Computed values

| crystal | symmetry | system | functional | result | measured |
|---|---|---|---|---|---|
| anatase-type zirconium dioxide | - | - | PBE | a-axis length 4.021 Å; cell parameter along the c axis 10.72 Å; mass per unit volume 4.720 g/cm^3; mean distance to the closest neighbouring atom 2.077 Å; minimum atomic pair distance r_min 2.077 Å | ZrO2 (monoclinic, P21/c): density = 5.65 g/cm³ |
| HfSiC2 | R3m | - | LDA | a-axis length 3.260 Å; cell parameter along the c axis 16.61 Å | - |
| NbMoS3Se | P3m1 | Br substituting for Se, 1 in 4 | PBE+D3(BJ) | a-axis length 3.250 Å; cell parameter along the c axis 12.21 Å; average bond length at the dopant site (3 nearest neighbors) 2.646 Å; per-atom volume change ΔV/V_0 0.419 % | - |
| CdMnTe2 | P-3m1 | - | PBE | a-axis length 4.241 Å; cell parameter along the c axis 6.890 Å; mass per unit volume 6.539 g/cm^3; mean distance to the closest neighbouring atom 2.958 Å; minimum atomic pair distance r_min 2.920 Å | - |
| BiSbSeTe2 | P-1 | - | r²SCAN+D3(BJ) | a-axis length 4.244 Å; lattice parameter b 7.369 Å; cell parameter along the c axis 10.57 Å | - |
| rock-salt silver(I) chloride | Fm-3m | - | PBE | a-axis length 5.612 Å; mass per unit volume 5.387 g/cm^3; mean distance to the closest neighbouring atom 2.806 Å; average distance from Cl to its 6 nearest neighbors 2.806 Å | a = 5.55 Å (cubic), density = 5.56 g/cm³ (cerargyrite, given as specific gravity) |
| In5P3Sb2 | Cm | As_P defect (site 1 of 2), 1/9 substitution | r²SCAN | a-axis length 7.543 Å; lattice parameter b 21.93 Å; cell parameter along the c axis 4.357 Å; average bond length at the dopant site (4 nearest neighbors) 2.654 Å; per-atom volume change ΔV/V_0 0.721 % | - |
| InBP2 | P3m1 | Cd_In defect, 1/9 substitution | r²SCAN | a-axis length 3.612 Å; cell parameter along the c axis 6.347 Å; average bond length at the dopant site (4 nearest neighbors) 2.460 Å; per-atom volume change ΔV/V_0 -1.125 % | - |
| InGa6As2Sb5 | R3m | Cd substituting for Ga (site 6 of 6), 16.7% Cd | PBEsol | a-axis length 4.252 Å; cell parameter along the c axis 75.42 Å; average bond length at the dopant site (4 nearest neighbors) 2.775 Å; per-atom volume change ΔV/V_0 1.530 % | - |
| CoPt2Ni | Pmmm | - | PBEsol | a-axis length 2.667 Å; lattice parameter b 3.616 Å; cell parameter along the c axis 5.338 Å; mass per unit volume 16.38 g/cm^3; mean distance to the closest neighbouring atom 2.612 Å; minimum atomic pair distance r_min 2.612 Å | - |
| Zr2N | P42/mnm | O_N defect, O doping level: 25% | r²SCAN | a-axis length 5.412 Å; cell parameter along the c axis 3.299 Å; average bond length at the dopant site (6 nearest neighbors) 2.293 Å; per-atom volume change ΔV/V_0 -0.268 % | - |
| Hg3S2Te | P3m1 | - | r²SCAN | a-axis length 4.341 Å; cell parameter along the c axis 10.68 Å; mass per unit volume 7.562 g/cm^3; mean distance to the closest neighbouring atom 2.603 Å; minimum atomic pair distance r_min 2.535 Å | - |
| NbP (niobium phosphide) | I41md | - | r²SCAN | a-axis length 3.336 Å; cell parameter along the c axis 11.45 Å | a = 3.335, c = 11.379 Å (non-centrosymmetric tetragonal, 300 K, powder XRD) |
| Ti | P6/mmm | - | PBE | a-axis length 4.580 Å; cell parameter along the c axis 2.831 Å; mass per unit volume 4.635 g/cm^3; mean distance to the closest neighbouring atom 2.707 Å; minimum atomic pair distance r_min 2.645 Å | a = 4.625, c = 2.813 Å (ω); Ti (P63/mmc): density = 4.5 g/cm³ (wire) |
| β-cristobalite silicon dioxide | I-42d | - | r²SCAN | a-axis length 4.960 Å; cell parameter along the c axis 7.321 Å | a = 5.07, c = 7.17 Å (β-cristobalite) |
| WSSe | - | As_S defect in a sheet, 1/12 substitution | PBE | a-axis length 3.264 Å; z_max − z_min of the atomic positions 3.474 Å; average bond length at the dopant site (3 nearest neighbors) 2.575 Å; change in the in-plane area per atom 0.689 % | - |
| SnSi3O8 | C2/m | - | PBE | a-axis length 8.666 Å; lattice parameter b 5.712 Å; cell parameter along the c axis 4.399 Å; angle β between the conventional lattice vectors a and c 91.74 deg | - |
| Co5Ag2 | C2/m | - | PBE | a-axis length 4.573 Å; lattice parameter b 2.635 Å; cell parameter along the c axis 15.19 Å; mass per unit volume 9.305 g/cm^3; mean distance to the closest neighbouring atom 2.492 Å; average distance from Ag to its 12 nearest neighbors 2.720 Å | - |
| HfMoAs4 | Cm | - | PBEsol | a-axis length 9.327 Å; lattice parameter b 3.354 Å; cell parameter along the c axis 7.838 Å; mass per unit volume 8.893 g/cm^3; mean distance to the closest neighbouring atom 2.593 Å; angle β between the conventional lattice vectors a and c 119.0 deg | - |
| Cs6OCl4 | R-3c | S_Cl defect (8-fold site), 1/16 substitution | PBEsol | a-axis length 13.12 Å; cell parameter along the c axis 16.46 Å; average bond length at the dopant site (8 nearest neighbors) 3.511 Å; per-atom volume change ΔV/V_0 -0.324 % | - |
| scheelite-type PbWO4 | I41/a | Cl substituting for O, 1 in 16 | PBEsol | a-axis length 5.536 Å; cell parameter along the c axis 12.15 Å; mean nearest-neighbor distance d_NN of the dopant site 2.367 Å; per-atom volume change ΔV/V_0 4.731 % | - |
| YSc4InN6 | C2 | S_N defect (site 2 of 3), 1/18 substitution | PBE | a-axis length 5.712 Å; lattice parameter b 9.874 Å; cell parameter along the c axis 5.720 Å; average bond length at the dopant site (6 nearest neighbors) 2.508 Å; per-atom volume change ΔV/V_0 2.896 % | - |
| Hf2PtNiGe2 | P-4m2 | Cu_Ni defect, 1/4 substitution | PBE | a-axis length 4.254 Å; cell parameter along the c axis 6.117 Å; average bond length at the dopant site (8 nearest neighbors) 2.606 Å; per-atom volume change ΔV/V_0 0.469 % | - |
| In4Se3S | P3m1 | Ge_In defect (site 1 of 4), 1/16 substitution | PBE+D3(BJ) | a-axis length 3.997 Å; cell parameter along the c axis 16.42 Å; average bond length at the dopant site (4 nearest neighbors) 2.618 Å; per-atom volume change ΔV/V_0 -0.328 % | - |